DFT results

| crystal | space group | method | remark | calculated band gap Eg [eV] | experimental value |
|---|---|---|---|---|---|
| hexagonal LuRu3B2 | P6/mmm | r2SCAN | - | 0.00 | band gap 0 eV (a metal, no gap) |
| tetragonal CuAlTe2 | P-4m2 | HSE06+D3 | - | 1.78 | CuAlTe2 (chalcopyrite, I-42d): band gap 2.06 eV (300 K) |
| Pb2IBr5 | Pc | HSE06 | - | 2.75 | - |
| ZnAl2O4 spinel | Fd-3m | DD-r2SCANH with spin-orbit coupling | - | 7.82 | - |
| hafnon (HfSiO4) | - | HSE06 | - | 7.24 | HfSiO4 (amorphous): band gap 6.0 eV |
| La6O8(O2) | P-1 | r2SCAN | - | 4.14 | - |
| orthorhombic K2HfO3 | Pnma | HSE06 | - | 5.13 | - |
| rhombohedral NaPaO3 | R-3 | HSE06 | - | 5.19 | - |
| PbZrSi2O8 | C2/m | r2SCAN+rVV10 | - | 1.99 | - |
| orthorhombic Tm3Cu4Ga4 | Immm | r2SCAN | 4f levels left out | 0.00 | - |
| tetragonal KBiF4 | I4_1/amd | HSE06 | - | 5.97 | - |
| trigonal LaSiI | P-3m1 | vdW-DF3-opt2 | - | 0.00 | - |